Simulation summary

| Compound | Space group | System | Method | Result | experiment |
|---|---|---|---|---|---|
| M-yttrium tantalate | C2/c | - | DFT (PBEsol) | ΔHf -3.37 eV atom⁻¹ | formation enthalpy = -2067 kJ/mol (powder, 298 K, oxide melt solution calorimetry) |
| W2Ba3O9 | R-3m | 6 GPa | DFT (PBEsol) | volume per atom 13.3 Å^3/atom | W2Ba3O9 (R-3c) at ambient pressure: volume = 14.77 Å³/atom (diffraction) |
| RuTiBa4O8 | Cmmm | - | hybrid DFT (HSE06) | volume per atom 15.3 Å^3/atom | - |
| Zn3MgPb2S6 | Pm | keeping the Cd2MgZn3S6 lattice | DFT (PBEsol) | mh* (harmonic average over directions) 0.513 m0 | - |
| Sn2Rh2YMg | P-3m1 | keeping the MgYRh2Ge2 lattice | DFT (PBEsol) | second-order elastic constant C33 186.8 GPa; second-order elastic constant C44 89.23 GPa; Voigt-Reuss-Hill Poisson ratio ν_VRH 0.332; aggregate compressional wave velocity VP 5.406 km/s; polycrystalline transverse sound velocity 2.713 km/s; Debye temperature ΘD from the average sound velocity 352.0 K | - |
| Al8Ga4PtCuY2 | I4/mmm | - | DFT (PBEsol) | volume per atom 17.7 Å^3/atom | - |
| PdIrLaSb2 | P4/nmm | uniaxially strained by -4.5% along [001] | DFT (r2SCAN) | average transverse strain 1.912 % | - |
| MnMg2PN4 | Fmm2 | - | MS-B86bl | theoretical bandgap energy 0.35 eV | - |
| HfTi4N | C2/c | +1.2% biaxial strain in the (010) plane | DFT (PBEsol) | volume per atom 15.6 Å^3/atom | - |
| InRu4Nb3 | R-3m | (0001) in-plane biaxial strain of -0.75% | r2SCAN+D3(BJ)-ATM | DOS within ~0.2 eV of EF 0.967 states/eV per atom; E_strain 1.978 meV per atom; avg. in-plane stress (+ = tension) -2.793 GPa | - |
| AgTi | P4/mmm | - | rev-vdW-DF2 | B0 120 GPa | - |
| Ag4ZrHf | Immm | - | DFT (r2SCAN) | density ρ 10.52 g/cm^3; mean distance to the closest neighbouring atom 2.772 Å; a 4.741 Å; b-axis lattice constant 5.689 Å; c 8.205 Å; mean bond length between the Ag site and its 3 nearest neighbours 2.736 Å | - |